DFT results

Crystal, Space group, System, Theory, Result, measured
Ga4SnSb2Se, I-42m, -, perturbation theory (r²SCAN), optical dielectric constant (AMSET input) 15.4, -
Sc2AlB2, Cmmm, -, r2SCAN meta-GGA, magnetization M 0.00 μB/atom, -
Tb2TeS2, Immm, -, HSE06 hybrid DFT, volume 30.6 Å^3/atom, -
CaMg14VO16, P4/mmm, -, r²SCAN+U, density ρ 3.68 g/cm^3; decomposition energy (negative if stable) 43 meV atom⁻¹, -
AgZnGaS3, C222, -, r2SCAN meta-GGA, magnetization M 0.00 μB/atom, -
ZnTe, F-43m, -, r2SCAN meta-GGA, "lattice thermal conductivity along the a axis at 300 K from the Boltzmann transport equation with r2SCAN 19.07 W m⁻¹ K⁻¹; r2SCAN lattice thermal conductivity κ_L in the b direction at 300 K from the phonon Boltzmann equation 19.07 W m⁻¹ K⁻¹; r2SCAN BTE lattice thermal conductivity along c at 300 K 19.07 W m⁻¹ K⁻¹; MFP below which phonons contribute 50% of κ_lat at 300 K (r²SCAN, BTE) 464.3 nm; lattice contribution to the thermal conductivity at 300 K (directional average, single isotope per element, r2SCAN + BTE) 19.89 W m⁻¹ K⁻¹; fractional four-phonon contribution to the inverse lifetime of heat-carrying phonons at 300 K from Boltzmann transport theory at the r2SCAN level 23.0 %", "thermal conductivity 0.18 W/(cm K) (300 K, lattice part), thermal conductivity 18 W/(m K) (300 K)"
Fe2WO6, P42/mnm, -, r²SCAN+U, E_form -1.91 eV/atom, -
LiEr4Ge4, Pnma, (101) facet, r2SCAN meta-GGA, workfunction 3.58 eV, -
ErMn3Fe3Sn6, P6mm, -, r2SCAN meta-GGA, G 58 GPa; tensile modulus 137 GPa, -
V3Sb, Pm-3m, -, r2SCAN meta-GGA, E_form -0.15 eV/atom, -
β-Ca2SiO4, -, -, r2SCAN meta-GGA, "r2SCAN-BTE phonon thermal conductivity at 300 K, maximised over all directions 3.40 W m⁻¹ K⁻¹", -
Hg2CdTe3, Cc, -, r2SCAN meta-GGA, calculated E_P at the smallest direct gap 11.74 eV, -
CoSn2, I4/mcm, (112) facet, r2SCAN meta-GGA, workfunction 4.44 eV, -
Y2Ag3, I4/mmm, -, "phonons alone in r²SCAN, at 300 K", "300 K mean free path of conduction electrons 6.64 nm; phonon contribution to the electrical resistivity at 300 K at the r2SCAN level, with any spin-orbit coupling (SOC) correction included 25.06 μΩ cm", -
BiMg2VO6, Cmcm, -, HSE06 hybrid DFT, calculated E_gap 4.69 eV, -
SrY2O2, I4/mmm, -, "r²SCAN+rVV10, from the optical spectrum", ħω_p (Drude) 2.44 eV, -
Be2Si2Sb3P, C2, "temperature: 300, mass of: P, mass: 121.8", "Boltzmann equation in r²SCAN, with P's mass set to 121.8", "relative coherence contribution to the lattice thermal conductivity at 300 K (BTE, r2SCAN, one element's mass changed) 0.04 %; four-phonon scattering fraction for heat-carrying modes at 300 K from the Boltzmann transport equation with r2SCAN and an altered atomic mass for one element 16.7 %; phonon MFP at 50% κ_L accumulation at 300 K from the r2SCAN BTE with the atomic mass of one element modified 240.7 nm; a-axis lattice thermal conductivity κ_lat at 300 K with mass substitution on one element (r2SCAN, phonon BTE) 71.32 W m⁻¹ K⁻¹; b-direction κ_ph at 300 K from the Peierls–Boltzmann equation at the r²SCAN level, with one element assigned a different atomic mass 70.37 W m⁻¹ K⁻¹; lattice thermal conductivity along the c axis at 300 K (BTE, r2SCAN, one element's mass modified) 74.44 W m⁻¹ K⁻¹", -
Ba3GeO, Pnma, -, r2SCAN meta-GGA, "r2SCAN-BTE phonon thermal conductivity at 300 K, maximised over all directions 1.15 W m⁻¹ K⁻¹", -
V4Si2C, Pbam, (110) facet, r2SCAN meta-GGA, surface energy per unit area 2.74 J/m^2, -
In2SnSe4, C2/m, -, rev-vdW-DF2, volume 27.5 Å^3/atom, -
Hg2BeTe3, Cmc21, -, r2SCAN meta-GGA, "r2SCAN electron-phonon coupling constant λ at a doping of 0.1 holes per atom 0.37; logarithmic average phonon frequency ω_log at 0.1 holes per atom in r2SCAN 8.5 meV; superconducting critical temperature T_c at a hole doping of 0.1 per atom (anisotropic theory, r2SCAN) 0.2 K; r2SCAN-calculated critical temperature for superconductivity at a hole doping level of 0.1 per atom 0.2 K", -
MnCoGa, I4mm, -, r2SCAN meta-GGA, maximum local moment m_max 3.54 Bohr magnetons; saturation magnetic polarisation J_s 1.52 T; absolute DOS spin polarization at E_F 100 %; energy gain of the FM state over the most stable alternative spin configuration 53 meV per magnetic atom, -
LuFe4Al8, I4/mmm, -, r2SCAN meta-GGA, volume 14.3 Å^3/atom, volume 14.77 Å³/atom (diffraction)
Sc4SiSe3, I4/mmm, -, linear response in r²SCAN, EPC constant λ 0.28, -
MgIn2GeN4, I-42m, -, Boltzmann equation in r²SCAN+rVV10, "relative coherence contribution to the lattice thermal conductivity at 300 K (BTE, r2SCAN) 0.15 %; r2SCAN Boltzmann-transport lattice thermal conductivity anisotropy (highest/lowest direction) at 300 K 1.10; lattice thermal conductivity along the least conductive direction at 300 K (BTE, r2SCAN) 60.10 W m⁻¹ K⁻¹; mean phonon Γ/ω (r2SCAN+vdW, 300 K) 0.4 %; BTE-calculated mean phonon thermal conductivity κ_ph at 300 K using the r²SCAN functional 63.93 W m⁻¹ K⁻¹", -
SrSn3Se4, P4/mmm, no spin, optB86b-vdW, density ρ 5.61 g/cm^3; electronic density of states at the Fermi level N(E_F) 0.003 per eV per atom, -
SrNi2Al9, P6/mmm, "(21-31) facet, spin-restricted", r2SCAN meta-GGA, surface energy per unit area 1.11 J/m^2, -
Ag2HgSnTeS3, Cm, (001) facet, r²SCAN+rVV10, surface energy per unit area 0.37 J/m^2, -
MnPd4Au3, I4/mmm, (114) facet, r2SCAN meta-GGA, workfunction 5.05 eV, -
purple bronze TlMo6O17, -, -, "r²SCAN, from the optical spectrum", ħω_p (Drude) 2.38 eV, -
YTa3O9, P21/m, -, r2SCAN meta-GGA, E_form -3.31 eV/atom, -
NiGa2O4, Imma, -, r²SCAN+U with independent particles and r²SCAN+U's gap, polarization anisotropy of the absorption onset 0.21 eV; electronic contribution to the relative permittivity at the independent-particle level 4.05; α at λ = 589 nm 0.00 per μm; theoretical maximum solar cell efficiency for a film 50 nm thick 0.4 %, -